Hf2InC MAX phase, substitutional boron impurity at the carbon site, x_B = 25%
functional: WC
mean density of states in a window of roughly ±0.4 eV centred on E_F: 0.337 states/eV per atom

orthorhombic perovskite NaMgF3
functional: PBEsol+D3(BJ)
calculated E_g: 7.06 eV

SnSiTe (P4/nmm), sheet, 1 layer
functional: rVV10
mean nearest-neighbour (NN) spacing: 2.956 Å
geometric thickness (center to center of the outermost atoms): 8.071 Å
a: 3.789 Å

GaAlN2 (Pmc21), neutral Al vacancy, 32-atom cell
functional: GGA-PBE
total spin magnetic moment of the cell: 3 μ_B
maximum atom-resolved spin moment: 0.553 μ_B

Al3B2P2As3 (R3m), substitutional oxygen impurity at the phosphorus site (next to 1 B), site fraction 1/6
functional: HSE
remark: doubtful
total spin magnetic moment of the cell: 0.497 μ_B
maximum atom-resolved spin moment: 0.018 μ_B

ZrCuSi2 (P4/nmm), As substituting for Si (4-fold site), under -1% of biaxial strain in the (001) plane (on the ordered crystal's own axes), 1 in 16
functional: r²SCAN
mean density of states in a window of roughly ±0.4 eV centred on E_F: 0.280 states/eV per atom

YCl3 (C2/m)
functional: GGA-PBE
calculated E_g: 4.53 eV

NiAl (R-3m), (10-10) surface, 4.7 Å film
functional: GGA-PBE
WF: 4.30 eV
expt.: NiAl (CsCl structure (B2), Pm-3m): work function 4.81 eV ((110) face, photoemission low-energy cutoff)

MnCl2 (C2/m), substitutional oxygen impurity at the chlorine site, site fraction 1/24
functional: rVV10
energy of substitution: -0.11 eV

ZrTaAlC (P-3m1), neutral aluminum interstitial, supercell size: 32 atoms
functional: GGA-PBE
mean density of states in a window of roughly ±0.4 eV centred on E_F: 0.371 states/eV per atom

TiTe2(001) (Fd-3m), film thickness 8.1 Å
functional: GGA-PBEsol
remark: doubtful
mean density of states in a window of roughly ±0.2 eV centred on E_F: 0.337 states/eV per atom

Sb2STe2 (R3m), substitutional arsenic impurity at the tellurium site (3-fold site), x_As = 25%
functional: PBE+D3(BJ)
calculated highest occupied to lowest unoccupied eigenvalue gap: 0.000 eV

MgMn2O4 (I41/a), N substituting for O, 12.5% N
functional: vdW-DF
remark: not the ground state; doubtful: the cell's symmetry or starting geometry may have kept it from a lower structure
maximum atom-resolved spin moment: 3.580 μ_B

ZnCd2S3 (Cmc21)
functional: Stillinger-Weber (force field)
volume: 23.0 Å^3/atom

ordered Ta0.5Nb0.5P (Cm), neutral tantalum vacancy (site 3 of 3), supercell size: 36 atoms, reference: pure elements
functional: PET-MAD-S 1.6 (machine-learned potential)
formation energy: 3.03 eV

NaNO2 (Imm2), neutral Na interstitial, 32-atom cell, from the pure elements
functional: PBE+D3(BJ)
remark: doubtful: it includes the strain energy of another functional's geometry
formation energy: 0.00 eV

ordered InSb0.25As0.75 (P-43m)
functional: PBE+D3(BJ)
highest Γ-point phonon frequency of the simulation cell: 201.6 cm^-1
mixing energy relative to InSb and InAs in the F-43m structure: 16.62 meV atom⁻¹

TlCl (Cmcm), Se substituting for Cl, 1 in 12
functional: r²SCAN
calculated widest DOS gap near the Fermi level E_F: 2.041 eV
calculated highest occupied to lowest unoccupied eigenvalue gap: 0.193 eV
expt.: undoped TlCl (Pm-3m): band gap 3.2 eV (single crystal, luminescence excitation spectra)

3R-WS2 (R3m), nanosheet, number of layers: 5
functional: DFT-LDA
remark: doubtful
CBM depth below vacuum: 4.19 eV

Zr2Ge2PCl (P4mm)
functional: revPBE
remark: doubtful
mean density of states in a window of roughly ±0.4 eV centred on E_F: 0.226 states/eV per atom

MoReS2Se2 (Cm)
functional: PBE+D3(BJ)
volume: 18.1 Å^3/atom

GaAs (P3m1)
functional: HSE
calculated widest DOS gap near the Fermi level E_F: 1.099 eV
calculated highest occupied to lowest unoccupied eigenvalue gap: 1.099 eV
expt.: GaAs (phase not stated): band gap 1.42 eV (298 K, direct, intrinsic)

ZrSnS4 (P2/m), nanosheet, number of layers: 3
functional: PBE+D3(BJ)
cleavage energy E_cl: 0.37 J/m^2

ordered AlSe0.5S0.5 (R3m), substitutional bromine impurity at the sulfur site (site 1 of 2), site fraction 1/8
functional: PBE+D3(BJ)
a: 3.649 Å
cell length c: 48.13 Å
mean distance between the dopant and its 3 nearest neighbours: 2.684 Å
lattice volume change on a per-atom basis: 1.035 %

CoCl2, nanosheet
functional: PBE+rVV10L+U
maximum atom-resolved spin moment: 2.647 μ_B

pyrite-type MgTe2(111), film thickness 12.3 Å
functional: PBE+D3(BJ)
valence band maximum below the vacuum level: 5.52 eV

Janus SnSSe, nanosheet, number of layers: 3
functional: HSEsol
calculated smallest direct gap: 1.695 eV

GeSb2Se2Te2 (R3m), nanosheet, 1 layer thick
functional: GGA-PBE
calculated E_g: 0.20 eV

HfNF(100) (Pmn21), film thickness 8.3 Å
functional: GGA-PBE
CBM depth below vacuum: 2.40 eV

ordered Sn0.5Si0.5O2 (Cmmm), neutral oxygen vacancy (4-fold site), supercell size: 24 atoms, reference: pure elements
functional: GGA-PBE
formation energy: 2.92 eV

NbGe2 (P3212), neutral niobium vacancy, supercell size: 27 atoms
functional: MS2
mean density of states in a window of roughly ±0.4 eV centred on E_F: 0.357 states/eV per atom

ZnSnP2 (P-4m2), neutral tin vacancy, supercell size: 32 atoms
functional: PBEsol+D3(BJ)
remark: doubtful: the moment doesn't fit the electron count, so bands are partly filled on this k-mesh
total spin magnetic moment of the cell: 0.601 μ_B
maximum atom-resolved spin moment: 0.105 μ_B